{"compound": "monoclinic In5GaP3As3", "space_group": "Cm", "method": "HSE06@PBE", "calculated bandgap [eV]": 0.83}
{"compound": "η-AuSn4", "space_group": "Ccce", "system": "(110) surface, 8.5 Å film", "method": "vdW-DF", "calculated bandgap [eV]": 0.00}
{"compound": "cubic perovskite potassium magnesium trifluoride", "space_group": "Pm-3m", "method": "DFT-LDA", "calculated bandgap [eV]": 6.61}
{"compound": "WSnS4", "space_group": "Imma", "method": "RPBE", "calculated bandgap [eV]": 0.00}
{"compound": "monoclinic Ge2SiN4(010)", "space_group": "P21/m", "system": "t_film = 6.1 Å", "method": "HSE06@PBE", "calculated bandgap [eV]": 2.50}
{"compound": "yttrium monoarsenide", "system": "(001) slab, approx. thickness 12 Å, La instead of the outermost Y", "method": "DFT (PBE)", "calculated bandgap [eV]": 0.00}
{"compound": "orthorhombic TiMnGa2", "space_group": "Pmmm", "method": "DFT (PBEsol)", "calculated bandgap [eV]": 0.00}
{"compound": "germanium monotelluride", "system": "free-standing 2D crystal", "method": "DFT (PBE)", "calculated bandgap [eV]": 0.91}
{"compound": "CaH2O2", "space_group": "P-3m1", "system": "sheet, 1 layer", "method": "GLLB-SC", "calculated bandgap [eV]": 9.31}
{"compound": "4H-tin(IV) sulfide", "measured": "band gap 2.22 eV (4-layer polytype, optical absorption)", "method": "HSE06@PBE", "calculated bandgap [eV]": 1.91}
{"compound": "L12 TiPt3", "method": "DFT-LDA", "calculated bandgap [eV]": 0.00}
{"compound": "monoclinic CdZn5S4TeSe", "space_group": "Cm", "method": "PBE0@PBE", "calculated bandgap [eV]": 2.61}
{"compound": "alpha-cadmium(II) sulfate(100)", "system": "t_film = 9.8 Å", "method": "DFT (PBEsol)", "calculated bandgap [eV]": 2.94}
{"compound": "Na3Au3Sb2", "space_group": "R-3m", "method": "DFT (PBE)", "calculated bandgap [eV]": 0.00}
{"compound": "orthorhombic TiPtSi2(010)", "space_group": "Pmc21", "system": "t_film = 4.7 Å", "method": "DFT (PBE)", "calculated bandgap [eV]": 0.00}
{"compound": "rhombohedral ordered Ga1.5Al0.5S3", "space_group": "R3", "method": "DFT-LDA", "calculated bandgap [eV]": 0.84}
{"compound": "orthorhombic ordered Zr0.25Ti0.75O2", "space_group": "Immm", "method": "GFN1-xTB (tight binding)", "calculated bandgap [eV]": 1.63}
{"compound": "hexagonal K2HgAs(10-10)", "space_group": "P63/mmc", "system": "t_film = 9.0 Å", "method": "DFT (PBE)", "calculated bandgap [eV]": 0.19}
{"compound": "Mg3SSe2", "space_group": "P-3m1", "system": "(10-10) surface, 13.1 Å film", "method": "DFT-LDA", "calculated bandgap [eV]": 0.58}
{"compound": "monoclinic tantalum diarsenide(110)", "space_group": "C2/m", "system": "t_film = 9.5 Å", "method": "DFT (PBE)", "calculated bandgap [eV]": 0.00}
{"compound": "Al3InGa2TeSe5", "system": "free-standing 2D crystal", "method": "DFT (PBE)", "calculated bandgap [eV]": 2.07}
{"compound": "rhombohedral RbO3Br", "space_group": "R3m", "method": "PBE0@PBE", "remark": "doubtful: the step to a band edge, which was taken from another method's bands, may not hold here", "calculated bandgap [eV]": 6.30}
{"compound": "antifluorite dimagnesium silicide", "measured": "band gap 0.77 eV (extrapolated to 0 K)", "method": "r2SCAN+D3(BJ)", "calculated bandgap [eV]": 0.44}
{"compound": "diamond-cubic Ge", "space_group": "Fd-3m", "system": "(110) surface, 6.0 Å film, hydrogen-capped", "method": "DFT (PBEsol)", "calculated bandgap [eV]": 1.13}